First-principles data

PBEsol run on (001)-oriented Pb3SeTe2 surface (No. 71), 20.1-Å-thick slab (remark: doubtful: the gap is so narrow that the bands may be crossed or inverted) finished: calculated bandgap = 0.07 eV
HSE06@PBE run on ordered Cd0.25Zn0.75O (No. 156) finished: calculated bandgap = 1.68 eV [observed: Cd0.25Zn0.75O (alloy, P63mc): band gap 2.46 eV (film, near-band-edge luminescence)]
HSE06@PBE run on ordered InSe0.75S0.25 (No. 12), atomically thin sheet, 2-layer stack finished: calculated bandgap = 1.85 eV
GLLB-SC run on SnPtS2Se2 (No. 10), atomically thin sheet, 2-layer stack finished: calculated bandgap = 1.48 eV
PBEsol run on (11-20)-oriented TlAlSSe surface (No. 160), 5.5-Å-thick slab finished: calculated bandgap = 2.02 eV
PBE0@PBE run on WMoO6 (Pm), sheet, 2 layers finished: calculated bandgap = 2.91 eV
HSE06 run on ordered HgSe0.25S0.75 (No. 215) finished: calculated bandgap = 0.34 eV
revPBE run on AsP, (11-20) surface slab, t ≈ 9 Å, outermost As atoms replaced with Sb (remark: doubtful: the cells may differ in a second way, such as a distortion that only some of them made, so their differences needn't come from the stated change) finished: calculated bandgap = 0.00 eV
PBEsol run on Cu2SeSO8 (No. 38) finished: calculated bandgap = 0.00 eV
rev-vdW-DF2 run on NbP2 (No. 12) finished: calculated bandgap = 0.00 eV
LDA (VWN) run on NiCuZn2 (No. 47) finished: calculated bandgap = 0.00 eV
rVV10 run on PdTa2S5Se (No. 8), atomically thin sheet, 2-layer stack finished: calculated bandgap = 0.00 eV
HSE06 run on (11-20)-oriented ordered PbS0.5Se0.5 surface (No. 166), 10.6-Å-thick slab finished: calculated bandgap = 0.47 eV [observed: bulk PbS0.5Se0.5 (alloy, Fm-3m): band gap 0.33 eV (300 K)]
PBEsol run on Ta2B (Pbcn) finished: calculated bandgap = 0.00 eV [observed: Ta2B (C16 (Al2Cu type), I4/mcm): band gap 0 eV (a metal, no gap)]
HSE06@PBE run on (100)-oriented ordered Ge0.5Si0.5O2 surface (No. 31), 8.3-Å-thick slab finished: calculated bandgap = 2.97 eV
HSE06@PBE run on SiO2 (P6222) finished: calculated bandgap = 7.45 eV [observed: SiO2 (phase not stated): band gap 9.0 eV (indirect)]
HSE06 run on KAlF4 (No. 127) finished: calculated bandgap = 9.47 eV
r2SCAN run on MgAs2O6 (No. 136) finished: calculated bandgap = 1.26 eV
TPSS run on NbP (No. 109) finished: calculated bandgap = 0.00 eV [observed: band gap 0 eV (a metal, no gap)]
PBE run on (0001)-oriented rh-In2O3 surface, 14.5-Å-thick slab finished: calculated bandgap = 1.30 eV [observed: bulk In2O3 (corundum type, R-3c): band gap 3.0 eV (approximate)]
HSE06 run on BN (P-6m2), sheet, 2 layers finished: calculated bandgap = 5.72 eV [observed: BN (P-6m2): optical gap 5.83 eV (film, 1 layer, UV-vis absorption)]
rev-vdW-DF2 run on Ge2Al2S5 (No. 164), atomically thin sheet, 2-layer stack finished: calculated bandgap = 0.00 eV
PBEsol run on Hf3Se5S, atomically thin sheet finished: calculated bandgap = 0.81 eV
r²SCAN+rVV10 run on (11-20)-oriented PtNiAl3 surface (No. 156), 4.1-Å-thick slab finished: calculated bandgap = 0.00 eV
RPBE run on L12 Pt3Mn (Pm-3m) finished: calculated bandgap = 0.00 eV
PBE run on (110)-oriented AuIn4 surface (No. 68), 11.4-Å-thick slab finished: calculated bandgap = 0.00 eV
HSEsol run on SnSi2 (I41/amd), (100) surface, 8.2 Å film, hydrogen-capped finished: calculated bandgap = 1.32 eV
HSE03 run on (11-20)-oriented ordered PbS0.8Te0.2 surface (No. 166), 4.3-Å-thick slab finished: calculated bandgap = 2.08 eV
PBEsol run on NaInTe2 (I4/mcm), (101) surface, 8.1 Å film finished: calculated bandgap = 1.08 eV
r2SCAN run on (100)-oriented FePtPd2Ni2 surface (No. 5), 4.3-Å-thick slab finished: calculated bandgap = 0.00 eV
PBEsol+D3(BJ) run on Sb2Te3 (No. 166), atomically thin sheet, 1 layer thick finished: calculated bandgap = 0.78 eV [observed: bulk Sb2Te3 (tetradymite, R-3m): band gap 0.3 eV (298 K)]
PBE+D3(BJ) run on SnZnSe2 (R3m), sheet, 3 layers (remark: doubtful: the gap is so narrow that the bands may be crossed or inverted) finished: calculated bandgap = 0.02 eV